Simulation summary

formula  space group  system  functional  remark  result  observed
Hf3S5Te  No. 157  -  r2SCAN+D3(BJ)  -  computed max. energy gap near EF 1.090 eV; computed energy of the lowest unoccupied state relative to the highest occupied state 1.090 eV  -
Cs2TiSb2  No. 72  neutral Cs interstitial, 30-atom host supercell  PBEsol0  -  computed max. energy gap near EF 1.448 eV; computed energy of the lowest unoccupied state relative to the highest occupied state 1.448 eV; total magnetic moment per cell 1 Bohr magnetons; maximum local spin moment 0.617 Bohr magnetons  -
Hg3Zn2Te5  C2  Cd substituting for Hg (site 2 of 2), 1 in 9  hybrid DFT (HSE06)  -  computed max. energy gap near EF 0.833 eV; computed energy of the lowest unoccupied state relative to the highest occupied state 0.833 eV  -
Cu2CdGeTe4  No. 121  substitutional Mn impurity at the Cd site, sublattice concentration 1/5  hybrid DFT (HSE06)  -  computed max. energy gap near EF 0.752 eV; computed energy of the lowest unoccupied state relative to the highest occupied state 0.752 eV; total magnetic moment per cell 5 Bohr magnetons; maximum local spin moment 4.637 Bohr magnetons  -
TaS2H  R3m  Se substituting for S (site 1 of 2), 1 in 14  rev-vdW-DF2  -  computed max. energy gap near EF 1.879 eV; computed energy of the lowest unoccupied state relative to the highest occupied state 1.879 eV  -
Ga7AlP3As5  No. 8  substitutional S impurity at the P site (site 3 of 3), sublattice concentration 1/6  hybrid DFT (HSE06)  -  computed max. energy gap near EF 1.435 eV; computed energy of the lowest unoccupied state relative to the highest occupied state 0.000 eV  -
YGe2NbO8  I-4m2  Bi substituting for Ge (site 1 of 2), 1 in 6  LAK  doubtful: the moment doesn't fit the electron count, so bands are partly filled on this k-mesh  computed max. energy gap near EF 0.827 eV; computed energy of the lowest unoccupied state relative to the highest occupied state 0.000 eV  -
CsRbY2Se4  P-6m2  neutral Rb-on-Cs antisite, 32-atom cell  DFT (LDA)  -  computed max. energy gap near EF 1.766 eV; computed energy of the lowest unoccupied state relative to the highest occupied state 1.766 eV  -
Cs2TeO2F4  No. 12  -  r2SCAN+D3(BJ)-ATM  -  computed max. energy gap near EF 3.940 eV; computed energy of the lowest unoccupied state relative to the highest occupied state 3.940 eV  -
ordered CdS0.5Te0.5  No. 122  neutral antisite Te on the S sublattice, 40-atom host supercell  TPSSh  -  computed max. energy gap near EF 1.551 eV; computed energy of the lowest unoccupied state relative to the highest occupied state 1.551 eV  -
B3Si  No. 74  substitutional S impurity at the Si site (site 2 of 2), sublattice concentration 1/8  GLLB-SC  -  computed max. energy gap near EF 1.310 eV; computed energy of the lowest unoccupied state relative to the highest occupied state 1.310 eV  undoped B3Si (Imma): band gap = 2.0 eV (diffuse reflectance)
scandium orthovanadate (ScVO4)  No. 15  substitutional Y impurity at the Sc site, sublattice concentration 1/4  DD-RSH-CAM  -  computed max. energy gap near EF 4.906 eV; computed energy of the lowest unoccupied state relative to the highest occupied state 4.906 eV  undoped ScVO4 (I41/amd): optical gap = 3.49 eV (77 K, lowest band of the luminescence excitation spectrum)
Ca4MgTe5  No. 166  neutral Te vacancy (site 1 of 3), 30-atom host supercell  hybrid DFT (HSE06)  -  computed max. energy gap near EF 1.357 eV; computed energy of the lowest unoccupied state relative to the highest occupied state 0.949 eV  -
Fr2AsP2  No. 69  neutral Fr vacancy (8-fold site), 30-atom host supercell  DD-r2SCANH  -  computed max. energy gap near EF 1.080 eV; total magnetic moment per cell 1 Bohr magnetons; maximum local spin moment 0.068 Bohr magnetons  -
Hf3Ti2S4Se6  -  two-dimensional crystal  HISS  -  computed max. energy gap near EF 1.248 eV; computed energy of the lowest unoccupied state relative to the highest occupied state 1.248 eV  -
MnBi2S4  No. 141  substitutional Ge impurity at the Bi site, sublattice concentration 1/8  DFT (r2SCAN)  doubtful: the cell isn't fully relaxed  computed max. energy gap near EF 1.123 eV; computed energy of the lowest unoccupied state relative to the highest occupied state 0.000 eV  -
thortveitite (scandium pyrosilicate)  -  substitutional Bi impurity at the Si site, sublattice concentration 1/8  DFT (LDA)  -  computed max. energy gap near EF 2.633 eV; computed energy of the lowest unoccupied state relative to the highest occupied state 0.381 eV  -
Sn3GeSSe7  No. 8  substitutional Sb impurity at the Se site (site 6 of 7), sublattice concentration 1/21  HSE06+D3(BJ)  -  computed max. energy gap near EF 0.314 eV; computed energy of the lowest unoccupied state relative to the highest occupied state 0.000 eV  -
MgGaAlO4  No. 8  substitutional Pb impurity at the Al site (6-fold site), sublattice concentration 1/8  DD-PBE0  -  computed max. energy gap near EF 2.392 eV; computed energy of the lowest unoccupied state relative to the highest occupied state 2.151 eV; total magnetic moment per cell 1 Bohr magnetons; maximum local spin moment 0.309 Bohr magnetons  -
Ag6TaNbTe8  P-4m2  Pb substituting for Ag (site 1 of 3), 1 in 12  hybrid DFT (HSE06)  doubtful: the k-mesh, or the interpolation on it, may be too coarse  computed max. energy gap near EF 0.938 eV  -
ordered Ba0.25Sr0.75O  No. 221  -  RS-DDH  -  computed max. energy gap near EF 4.863 eV; computed energy of the lowest unoccupied state relative to the highest occupied state 4.863 eV  -
La2ScFeO6  P-1  -  HSEsol  not the ground state  computed max. energy gap near EF 3.284 eV; computed energy of the lowest unoccupied state relative to the highest occupied state 3.284 eV; maximum local spin moment 4.160 Bohr magnetons  -
molybdic anhydride-II  No. 11  substitutional Sn impurity at the Mo site, sublattice concentration 1/8  vdW-DF  doubtful  computed max. energy gap near EF 0.892 eV  undoped MoO3 (orthorhombic layered, Pnma): band gap = 3.0 eV
CsSrSbBr6  No. 149  neutral Br vacancy, 27-atom host supercell  RS-DDH  -  computed max. energy gap near EF 3.089 eV; computed energy of the lowest unoccupied state relative to the highest occupied state 3.089 eV; total magnetic moment per cell 1 Bohr magnetons; maximum local spin moment 0.574 Bohr magnetons  -